Calculated properties

When AuBS$_2$ (I$\bar{4}$2d) is calculated with PBE, the mean atomic volume is 16.3 Å³/atom.
We ran r2SCAN on InSnTe$_2$ (indium tin telluride) (P4/mmm) (biaxially strained by +1% in the (001) plane) and found that its mean density of states in a window of roughly ±0.2 eV centred on E$_F$ is 0.380 states/eV per atom, its average v$_F$ is 6.528 10⁵ m/s, its E$_{strained}$ − E$_{unstrained}$ is 1.819 meV per atom and its half-trace of the in-plane stress tensor (compression negative) is 1.027 GPa.
When CrMoCN (P-6m2) is calculated with PBEsol, the mean atomic volume is 9.0 Å³/atom.
We ran LAK on NaSn$_2$ intermetallic (Fd$\bar{3}$m) (remark: doubtful) and found that its mean density of states in a window of roughly ±0.4 eV centred on E$_F$ is 0.537 states/eV per atom.
We ran PBEsol on a sheet of Sc2SbAsSe3Te3 and found that its ΔH$_f$ is -0.71 eV atom⁻¹.
When zinc aluminate spinel (Fd$\bar{3}$m) (-1.6% axial strain in the [001] direction) is calculated with PBE, the theoretical VBM–CBM gap is 3.86 eV.
When MoWS$_2$Se$_2$ (P$\bar{6}$m2) is calculated with GFN1-xTB (tight binding), the harmonic average of the effective mass of holes over crystal directions is 1.049 mₑ.
We ran PBE on L12 AuCu3 (Pm-3m) and found that its mean atomic volume is 13.4 Å³/atom. As measured, AuCu3 (Pm-3m) has a volume of 13.08 Å³/atom (diffraction).
When LiPrTl$_2$ intermetallic (R$\bar{3}$m) is calculated with PBE, the theoretical VBM–CBM gap is 0.00 eV.
We ran vdW-DF on HfPdSe$_4$ (hafnium palladium selenide) (P2/m) and found that its ΔH$_f$ is -0.76 eV atom⁻¹.
When an isolated sheet of VSnS$_4$ (vanadium tin sulfide) is calculated with PBEsol, the ΔH$_f$ is -0.57 eV atom⁻¹.
When InScGaAlO$_6$ (R3) is calculated with SCAN (remark: doubtful), the harmonic average of the effective mass of holes over crystal directions is 2.140 mₑ.
When WMo3S8 (Pmm2) (-1% biaxial strain in the (010) plane) is calculated with GFN1-xTB (tight binding) (remark: doubtful: it relaxed to a cell whose proportions differ from the given one's by over 8%), the mean atomic volume is 17.3 Å³/atom.
We ran PET-OMAD-S (machine-learned potential) on Hf2ZrTiSi4 (Pm) (+0.8% biaxial strain in the (010) plane) and found that its mean atomic volume is 16.5 Å³/atom.
We ran r2SCAN on ordered SnSe$_{1.25}$S$_{0.75}$ (Cm) (biaxially strained by +1% in the (010) plane) and found that its mean atomic volume is 26.3 Å³/atom.
When ordered GaAs$_{0.4}$Sb$_{0.6}$ (R3m) (biaxially strained by +1% in the (0001) plane) is calculated with PBEsol, the mean atomic volume is 26.6 Å³/atom.
When Cd$_3$B$_2$Sn$_3$C$_2$ (P$\bar{6}$m2) (biaxially strained by -0.8% in the (0001) plane) is calculated with LDA (remark: doubtful), the mean density of states in a window of roughly ±0.2 eV centred on E$_F$ is 0.285 states/eV per atom.
We ran MACE-MPA-0 (machine-learned potential) on LuAlNb$_2$O$_8$ (lutetium aluminum niobium oxide) (Cm) and found that its lowest q = 0 optical phonon frequency ν$_{opt}$ (minus sign if imaginary) is 87.85 cm⁻¹.
When TaNbW$_2$As$_8$ (tantalum niobium tungsten arsenide) (Cm) (ε$_{biax}$ = -3% in the (100) plane, all other strains zero) is calculated with PBEsol, the mean density of states in a window of roughly ±0.4 eV centred on E$_F$ is 0.305 states/eV per atom, the E$_{strained}$ − E$_{unstrained}$ is 39.10 meV per atom and the half-trace of the in-plane stress tensor (compression negative) is -12.96 GPa.
When Co4B3 (C2/c) (+3% uniaxial strain along [010], other dimensions held) is calculated with PBEsol, the mean density of states in a window of roughly ±0.4 eV centred on E$_F$ is 0.944 states/eV per atom, the electron spin polarization in an energy window around E$_F$ is -20.70 %, the largest single-site spin moment (m$_{max}$) is 0.285 μ_B, the E$_{strained}$ − E$_{unstrained}$ is 9.513 meV per atom and the uniaxial tensile stress (negative in compression) is 12.43 GPa.
We ran PET-OMat-S+D3(BJ) (machine-learned potential) on InBAl$_2$P$_4$ (Pm) (remark: without LO-TO splitting) and found that its maximum zone-center phonon frequency (no LO-TO splitting) is 650 cm⁻¹.
When HfTi5N6 (C2/m) (-0.8% biaxial strain in the (010) plane) is calculated with LDA, the theoretical VBM–CBM gap is 0.00 eV.
When YAl$_3$N$_4$ (yttrium aluminum nitride) (P3m1) is calculated with PBEsol, the static ε$_r$ is 11.0.
We ran PBEsol on BaCaZr2O6 (Amm2) and found that its theoretical minimum direct band gap is 3.672 eV.
When Tl$_4$VSnF$_{12}$ (thallium vanadium tin fluoride) (P$\bar{3}$m1) is calculated with MACE-MPA-0 (machine-learned potential) (remark: without LO-TO splitting), the maximum zone-center phonon frequency (no LO-TO splitting) is 569 cm⁻¹.
When Hf2Br3Cl3 (Cm) (+1% biaxial strain in the (001) plane) is calculated with PBE+D3(BJ), the mean atomic volume is 26.6 Å³/atom.
When NbW$_6$ intermetallic (Fmmm) (-3% axial strain in the [100] direction) is calculated with PBEsol, the theoretical VBM–CBM gap is 0.00 eV.
We ran PBE on Cr3Pd5Pb2 (R-3m) and found that its mean atomic volume is 17.1 Å³/atom.
We ran r2SCAN on HfNb2CN2 (P3m1) (+2% biaxial strain in the (11-20) plane) and found that its unit cell dimension a is 3.203 Å, its c is 7.899 Å, its crystallographic density D$_x$ is 9.743 g/cm3, its mean NN distance is 2.229 Å, its distance from nitrogen to the closest atom in its first coordination shell is 2.209 Å and its maximum first-shell N–neighbour separation r$_{max}$ is 2.312 Å.
When W3MoS8 (P-6m2) is calculated with r²SCAN+rVV10, the theoretical VBM–CBM gap is 0.95 eV. In the lab, Mo0.25W0.75S2 (alloy, P63/mmc) shows an optical gap of 1.9 eV (1 layer, reflectance contrast at room temperature).
We ran rev-vdW-DF2 on ordered TiS$_{0.25}$Se$_{1.75}$ (P3m1) and found that its ΔH$_f$ is -1.06 eV atom⁻¹.
When an isolated sheet of NiO (nickel monoxide) (constrained to the CuO lattice) is calculated with rSCAN, the mean density of states in a window of roughly ±0.4 eV centred on E$_F$ is 0.607 states/eV per atom, the electron spin polarization in an energy window around E$_F$ is -53.40 % and the largest single-site spin moment (m$_{max}$) is 1.109 μ_B.